DFT results

Within r2SCAN+D3(BJ)-ATM, C3SSe2Y6 (C2/m) is found to have a V/N of 19.6 Å³ per atom. Within TM, AsCu3Se4 (P-43m) is found to have a V/N of 21.1 Å³ per atom. ordered Sr0.5Ca0.5Rh2Sn2 (Cmmm) (uniaxial strain ε = +3% along [001]) was studied in HSE12s, where its V/N equals 22.2 Å³ per atom. BaPt3Ag2 (P6/mmm) was studied in MACE-MPA-0 (machine-learned potential), where its V/N equals 20.8 Å³ per atom. Within HSE06+D3(BJ), ordered In0.5Ga0.5S0.25Te0.75 (P3m1) (-1.5% (0001) biaxial strain) is found to have a V/N of 28.4 Å³ per atom. intermetallic RhAg2 (I4/mmm) was studied in HSE, where its V/N equals 16.4 Å³ per atom. ordered Hf0.5Ti1.5Cu (P4mm) was studied in GGA-PBEsol, where its V/N equals 15.6 Å³ per atom. Within r²SCAN, rhodium nickel silicide (RhNiSi2) (P4mm) is found to have a V/N of 12.4 Å³ per atom. Sn3Se4 (C2/m) was studied in r²SCAN, where its V/N equals 28.0 Å³ per atom. Within LDA, intermetallic MgSn2 (P-62m) is found to have a V/N of 23.8 Å³ per atom. In experiments on unstrained InSb (F-43m), the volume is 33.85 Å³/atom (diffraction). Within GGA-PBEsol, wurtzite InSb (P6_3mc) (uniaxial strain ε = -0.75% along [0001]) is found to have a V/N of 34.5 Å³ per atom. intermetallic AlAu2Cu9 (P-3m1) was studied in EAM (force field), where its V/N equals 13.2 Å³ per atom. Within r²SCAN, magnesium cadmium zinc sulfide (Mg2CdZn3S6) (P3m1) is found to have a V/N of 17.4 Å³ per atom. Within PBEsol+D3, barium magnesium fluoride (Ba2MgF6) (I4/mmm) (+1.5% (001) biaxial strain) is found to have a V/N of 14.7 Å³ per atom. BeZnTe2 (P-4m2) (+0.8% uniaxial strain along [110]) was studied in r²SCAN, where its V/N equals 25.6 Å³ per atom. cadmium scandium selenide (CdSc2Se4) (P-42m) was studied in r²SCAN, where its V/N equals 29.8 Å³ per atom. Ga2GeS (I-42d) was studied in r²SCAN, where its V/N equals 22.1 Å³ per atom. Ga3In3S3SeTe2 (P31m) was studied in r2SCAN+D3(BJ), where its V/N equals 27.5 Å³ per atom. Within HISS, intermetallic VAg4 (C2/m) is found to have a V/N of 17.9 Å³ per atom. strontium lead tin oxide (SrPb2SnO) (P4/mmm) was studied in HSE, where its V/N equals 25.6 Å³ per atom. Within SevenNet-0 (machine-learned potential), intermetallic Au2Cu (I4/mcm) is found to have a V/N of 16.3 Å³ per atom. beryllium zinc selenide (BeZn3Se4) (Pm) was studied in r²SCAN, where its V/N equals 21.3 Å³ per atom. When PdGa (P213) is measured, the volume is 14.68 Å³/atom (295 K, diffraction). Within PET-MAD-S 1.6 (machine-learned potential), PdGa (Pnma) is found to have a V/N of 15.3 Å³ per atom. Within MS1, TaNb2Si2 (P4/mbm) is found to have a V/N of 15.7 Å³ per atom. intermetallic VRuCu2 (P4/mmm) was studied in MACE-MPA-0 (machine-learned potential), where its V/N equals 12.8 Å³ per atom. Within HSE, Ca2AuAl7 (P4mm) is found to have a V/N of 20.5 Å³ per atom. intermetallic PtAuIn (Imma) was studied in r²SCAN, where its V/N equals 21.0 Å³ per atom. In the lab, HfO4Si (I41/amd) shows a volume of 10.73 Å³/atom (diffraction). Within SevenNet-l3i5 (machine-learned potential), HfO4Si (I-4m2) is found to have a V/N of 23.4 Å³ per atom. Measurements on Ca3NBi (Pm-3m) at ambient pressure find a volume of 23.36 Å³/atom (diffraction). Within GGA-PBEsol, antiperovskite Ca3NBi (Pm-3m) (at 0.5 GPa) is found to have a V/N of 22.5 Å³ per atom. intermetallic IrCo (Fddd) was studied in PET-OMat-S (machine-learned potential), where its V/N equals 12.6 Å³ per atom. Within SevenNet-l3i5 (machine-learned potential), W2Rh (Fd-3m) is found to have a V/N of 16.4 Å³ per atom. tantalum titanium carbide (Ta3TiC4) (Pmmm) was studied in PET-MAD-S 1.6 (machine-learned potential), where its V/N equals 10.9 Å³ per atom.